First-principles data

According to PBE, SnSiC2 (P63mc, hexagonal) has a V/N of 13.4 Å3/atom.

According to SevenNet-l3i5 (machine-learned potential), BaSrTiSnO6 (P4mm, tetragonal) (1/1 superlattice) has a V/N of 13.5 Å3/atom.

According to TPSS, Rh (Fm-3m, cubic) has a V/N of 13.8 Å3/atom. As measured, it has a volume of 13.75 Å³/atom (diffraction).

At the SevenNet-l3i5 (machine-learned potential) level, MoWGe2Si2 (P4mm) (2 + 2 superlattice) shows a V/N of 14.5 Å3/atom.

According to PET-MAD-S 1.6+D3(BJ) (machine-learned potential), Ga2AsP (P-4m2, tetragonal) has a V/N of 21.1 Å3/atom.

According to rev-vdW-DF2, MoWTe2Se2 (P3m1, trigonal) (1/1 superlattice) has a V/N of 22.9 Å3/atom.

At the PET-OMAD-S (machine-learned potential) level, Cs2CdPbCl6 (Fm-3m) shows a V/N of 31.6 Å3/atom.

According to LDA, Mg4SSeTe2 (P4mm, tetragonal) has a V/N of 22.3 Å3/atom.

According to rigid-ion Morse (force field), MgO (magnesium oxide) (F-43m, cubic) has a V/N of 12.1 Å3/atom. In experiments on MgO (Fm-3m), the volume is 9.31 Å³/atom (296 K, diffraction).

At the PBE level, intermetallic CuIr (P4/nmm, tetragonal) (2/2 superlattice) shows a V/N of 13.4 Å3/atom.

At the PBE+D3(BJ) level, HfSSe (P3m1, trigonal) shows a V/N of 22.9 Å3/atom.

At the PBE level, intermetallic ScAu3 (P63/mmc, hexagonal) shows a V/N of 18.4 Å3/atom.